First-principles data

- BaAg5 in F-43m: BLYP computed band gap 0.0 eV
- rock-salt GaN, +1% uniaxial strain parallel to [001]: rSCAN volume 9 Å³/atom; vs experimental value: unstrained GaN (P63mc): volume = 11.52 Å³/atom (diffraction)
- chalcopyrite CdSiP2: BEEF-vdW volume 22 Å³/atom
- Ta2CTe2 in R-3m, no. 166: rVV10 elastic constant C33 61.87 GPa, elastic constant C44 5.61 GPa, Poisson's ratio (Hill average) 0.306
- RuCuGa2 in P4/mmm, no. 123: DFT (PBEsol) elastic constant C44 89.81 GPa, Drude plasma energy (mean over directions) 6.087 eV, Drude plasma energy (in the basal plane) 6.459 eV, Drude plasma energy (along c) 5.262 eV, resistivity times mean free path, ρλ (mean over directions) 9.151 10⁻¹⁶ Ω m², resistivity times mean free path, ρλ (in the basal plane) 8.163 10⁻¹⁶ Ω m²
- V4CrFe in P4/mmm, no. 123, ε_biax = -1% in the (001) plane: HSE06 hybrid DFT density of states within about 0.2 eV of the Fermi level 0.415 states/eV per atom, energy relative to the unstrained cell 3.765 meV/atom, mean in-plane stress, positive in tension -5.100 GPa
- KNaSbH in P3m1: HISS mean electron mass 0.28 m_e
- CaZrBi2 in C2/m, no. 12: r2SCAN meta-GGA computed band gap 0.0 eV
- TiNbSi4 in P-1, no. 2: WC computed band gap 0.0 eV
- Cu4Zn2Si2SeS7 in Pm, no. 6: HSE06 hybrid DFT energy of formation -0.7 eV/atom
- Au2AgIn2Sn in P-4m2, no. 115: PET-OMat-S (machine-learned potential) shear modulus (Hill average) 7.75 GPa, Young's modulus (Hill average) 22.31 GPa, elastic constant C11 76.31 GPa, elastic constant C12 52.16 GPa, elastic constant C13 54.60 GPa, elastic constant C33 73.67 GPa
- Cu2ZnGeSe2Te2 in Fmm2, no. 42: PET-MAD-S 1.6 (machine-learned potential) volume 24 Å³/atom